DFT results

MgCdZn2Te4 (I-42m) / DFT-HSE06 / theoretical band gap: 2.21 eV
Zr7O11N2 (P1) / evGW0 / theoretical band gap: 4.98 eV
Ca2VO4 (P2_1/c) / r²SCAN+U / theoretical band gap: 0.92 eV
In24ReAs7Se24 (P1) / DFT-HSE06 / theoretical band gap: 0.91 eV
Ga2Te2S (Imm2) / DFT-HSE06 / theoretical band gap: 2.24 eV
Ag16Mg7SnGe8O32 (I-4) / DFT-HSE06 / theoretical band gap: 0.68 eV
La2GaGe2 (C2/m) / r²SCAN+rVV10 / theoretical band gap: 0.00 eV
CaAsP2 (P-1) / DFT-HSE06 / theoretical band gap: 0.00 eV
Mg2In2S5 (P-3m1) / DFT-HSE06 / theoretical band gap: 2.20 eV
Ca3Au3In (Pnma) / DFT-r2SCAN / theoretical band gap: 0.00 eV
Sc2InS4 (C2/m) / DFT-HSE06 / theoretical band gap: 2.62 eV
Ca3BN3 (P4/mmm) / TASK / theoretical band gap: 1.96 eV
Zr8Ge7OsO32 (C2) / DFT-HSE06 / theoretical band gap: 2.25 eV
Sr3Zr2O7 (Cmc21) / DFT-HSE06 / theoretical band gap: 5.34 eV
body-centered cubic Ag3PO4 / DFT-HSE06 / theoretical band gap: 1.77 eV
BaO3 (Aea2) / DD-r²SCANH with spin-orbit coupling / theoretical band gap: 6.43 eV
Ga15Sn8NbO32 (P1) / DFT-HSE06 / theoretical band gap: 1.83 eV
gamma-Si3N4 (Fd-3m) / DFT-HSE06 / theoretical band gap: 4.79 eV [experiment: band gap = 4.8 eV (cubic spinel, powder, soft X-ray absorption and emission spectroscopy)]
BaCu2S2 (I4/mmm) / DFT-HSE06 / theoretical band gap: 1.42 eV [experiment: BaCu2S2 (phase not stated): band gap = 2.3 eV]
Tl2HfSeS2 (P21/m) / G0W0 with spin-orbit coupling / theoretical band gap: 1.32 eV
TaSbO5 (C2/c) / DFT-r2SCAN / theoretical band gap: 3.27 eV
KLuW2O8 (C2/c) / DFT-r2SCAN / theoretical band gap: 3.96 eV
B3 AlSb / DFT-r2SCAN / theoretical band gap: 1.50 eV [experiment: band gap = 1.62 eV (300 K)]
Y2Mn5Co12 (R-3m) / DFT-r2SCAN / theoretical band gap: 0.00 eV